First-principles data

We ran PBEsol on GeSi2O6 (space group C222, No. 21) (under biaxial strain of -2.25% in the (001) plane, other dimensions fixed) (remark: doubtful) and found that its minimum first-shell coordination distance d_min of Ge is 1.717 Å and its distance from Ge to its farthest first-shell neighbor is 1.717 Å.
When CuAuBi2S4 (space group Pm, No. 6) is calculated with PBE+D3 (remark: doubtful: the gap is so narrow that the bands may be crossed or inverted), the theoretical Eg is 0.12 eV.
When a sheet of MoSSe is calculated with r2SCAN (remark: doubtful), the valence band maximum below the vacuum level is 6.22 eV.
We ran LDA on C54 titanium disilicide (space group Fddd, No. 70) and found that its density of states N(E) averaged over approximately EF ± 0.2 eV is 0.360 states/eV per atom.
We ran PBE on NiPtGe2 (space group Pmn21, No. 31) (uniaxially strained by +3% along [001]) and found that its D(EF) is 0.379 states/eV per atom, its E_strain is 4.424 meV/atom and its longitudinal stress in uniaxial tension (+) or compression (−) is 3.055 GPa.
When RbSrLaTeO6 (space group F-43m) (at 3 GPa) is calculated with PBE, the atomic volume is 15.6 Å³/atom.
When Mo3HfN4 (space group P2/m, No. 10) is calculated with SCAN, the atomic volume is 10.3 Å³/atom.
We ran MACE-MPA-0 (machine-learned potential) on PdCrO2 (space group C2/m) (-1.5% biaxial strain in the (010) plane) and found that its atomic volume is 11.8 Å³/atom.
We ran PET-OMat-S (machine-learned potential) on ordered CdSe0.5Te0.5 (space group P3m1, No. 156) (+1.5% equibiaxial strain in (0001)) and found that its E_strain is 3.078 meV/atom and its mean in-plane stress σ∥ (positive = tensile) is 0.979 GPa.
We ran LDA on lead zirconate (PbZrO3) (space group P4mm, No. 99) (remark: doubtful: it includes the strain energy of another functional's geometry) and found that its formation enthalpy is -2.85 eV per atom.
We ran rVV10 on a sheet of GeSb2Se2Te2 (-2% uniaxial strain in its plane, at right angles to a shortest lattice vector) (remark: doubtful) and found that its electron affinity χ is 4.12 eV.
When gold(III) oxide (Au2O3) (space group Fdd2, No. 43) is calculated with AM05, the hole effective mass mh* harmonically averaged over directions is 2.211 m_0.
We ran AM05 on HfSn2SiO8 (space group P3m1) and found that its hole effective mass mh* harmonically averaged over directions is 3.220 m_0.
We ran PBE on TaVO4 (space group I-4m2, No. 119) (-3% equibiaxial strain in (110)) and found that its magnetic moment is 0.32 Bohr magnetons per atom.
When Mn2CaGe2 (space group I4/mmm, No. 139) is calculated with PBE, the magnetic moment is 0.89 Bohr magnetons per atom.
In the lab, CuGaO2 (delafossite) at ambient pressure shows an optical gap of 3.6 eV (direct absorption edge). We ran HSEsol on copper gallium oxide (CuGaO2) (space group I4mm, No. 107) (at 8 GPa) and found that its theoretical Eg is 0.00 eV.
Measurements on unstrained MnGe (cubic B20 (FeSi type), P213) find a saturation moment per atom of 1 μB (ceramic, high-field magnetisation). When B20-type manganese monogermanide (-1.5% equibiaxial strain in (001)) is calculated with PBE, the magnetic moment is 0.99 Bohr magnetons per atom.
When AuIn3 (space group P42/mnm) is calculated with SevenNet-0 (machine-learned potential), the bulk modulus B0 is 38 GPa.
When FeCoNi2 (space group Pmmm) is calculated with r2SCAN, the density of states N(E) averaged over approximately EF ± 0.2 eV is 0.633 states/eV per atom, the ⟨vF⟩ is 3.936 10⁵ m/s, the spin polarisation near the Fermi level is -58.15 % and the largest on-site spin moment is 2.942 Bohr magnetons.
We ran PBE on a sheet of ordered InSe0.5S0.5 (biaxial strain ε∥ = +2.4%) (remark: without LO-TO splitting) and found that its top zone-centre optical mode is 245 cm^-1.
We ran PBEsol on rock-salt LaP (space group Fm-3m) (+2.4% shear strain between [110] and [001]) (remark: doubtful) and found that its density of states N(E) averaged over approximately EF ± 0.2 eV is 0.117 states/eV per atom.
We ran LDA on Hg2Cd2SeSTe2 (space group Pmm2) (-0.5% biaxial strain in the (001) plane) and found that its theoretical Eg is 0.00 eV.
Measurements on Na (Im-3m) find a volume of 39.49 Å³/atom (293 K, diffraction). When body-centered cubic sodium is calculated with PBEsol, the atomic volume is 35.8 Å³/atom.
When ordered Zr0.5Ti0.5GeSi (space group C2, No. 5) (+3% equibiaxial strain in (001)) is calculated with PBEsol, the density of states N(E) averaged over approximately EF ± 0.2 eV is 0.348 states/eV per atom, the E_strain is 22.45 meV/atom and the mean in-plane stress σ∥ (positive = tensile) is 7.179 GPa.
We ran PBEsol on ordered In0.5GaAl0.5O3 (space group Cm, No. 8) and found that its lattice parameter a is 12.42 Å, its length of lattice vector b is 3.095 Å, its unit-cell parameter c is 5.918 Å, its ρ_calc is 5.658 g cm⁻³, its mean nearest-neighbor separation is 1.880 Å and its conventional-cell β is 103.3 deg.
We ran rev-vdW-DF2 on ZnSnO2 (space group P4mm) (at 3 GPa) and found that its lattice parameter a is 3.855 Å, its unit-cell parameter c is 4.145 Å, its ρ_calc is 5.824 g cm⁻³, its mean nearest-neighbor separation is 2.064 Å, its minimum first-shell coordination distance d_min of Zn is 2.010 Å and its distance from Zn to its farthest first-shell neighbor is 2.010 Å.
When ZnCd2F6 (space group P-3m1, No. 164) is calculated with SevenNet-l3i5 (machine-learned potential), the atomic volume is 12.9 Å³/atom.
When a sheet of WVSe4 (biaxial strain ε∥ = +1%) is calculated with PBEsol (remark: doubtful: the run may have ended in a false, metastable or unconverged electronic or spin state), the spin polarisation near the Fermi level is -4.14 % and the largest on-site spin moment is 0.311 Bohr magnetons.
We ran r2SCAN on C15 Pd2Ca (space group Fd-3m, No. 227) (at 6 GPa) and found that its lowest Γ-point phonon frequency excluding acoustic modes (imaginary reported as negative) is 65.78 cm^-1.
We ran r2SCAN on AgGeAs (space group P42/mmc, No. 131) (remark: doubtful: it includes the strain energy of another functional's geometry) and found that its formation enthalpy is 0.39 eV per atom.
In the lab, PbTe (Fm-3m) shows a band gap of 0.3 eV (approximate). When rock salt lead telluride (space group Fm-3m, No. 225) is calculated with GW (G0W0 from LDA), the theoretical Eg is 1.01 eV.
When Mo3W4 (space group C2/m, No. 12) (uniaxially strained by +0.75% along [001]) is calculated with PET-OMat-S (machine-learned potential), the E_strain is 0.963 meV/atom and the longitudinal stress in uniaxial tension (+) or compression (−) is 2.555 GPa.